Simulation summary

FeCo4Ni8 (C2/m); SevenNet-l3i5 (machine-learned potential) (remark: without LO-TO splitting); highest zone-center phonon frequency: 304 cm⁻¹
SrPtH4 (Immm); LDA (remark: without LO-TO splitting); highest zone-center phonon frequency: 2118 cm⁻¹
MoFe2Pt (I-4m2, #119); LDA (remark: without LO-TO splitting); highest zone-center phonon frequency: 247 cm⁻¹
BaSrMg5Au5 (Pmmm, #47); PET-OMat-S (machine-learned potential) (remark: without LO-TO splitting); highest zone-center phonon frequency: 302 cm⁻¹
NbWNi2Rh2 (Imm2, #44); PBEsol (remark: without LO-TO splitting); highest zone-center phonon frequency: 404 cm⁻¹
yttrium iron garnet (Y3Fe5O12); PBEsol (remark: doubtful; without LO-TO splitting); highest zone-center phonon frequency: 663 cm⁻¹ [experimental value: highest zone-centre phonon = 739 cm⁻¹ (single crystal, polarised Raman scattering)]
Zr3Mo13 (Amm2); PET-MAD-S 1.6 (machine-learned potential) (remark: without LO-TO splitting); highest zone-center phonon frequency: 255 cm⁻¹
IrSnTe4 (P2/m, #10); HSE06+D3(BJ) (remark: without LO-TO splitting); highest zone-center phonon frequency: 199 cm⁻¹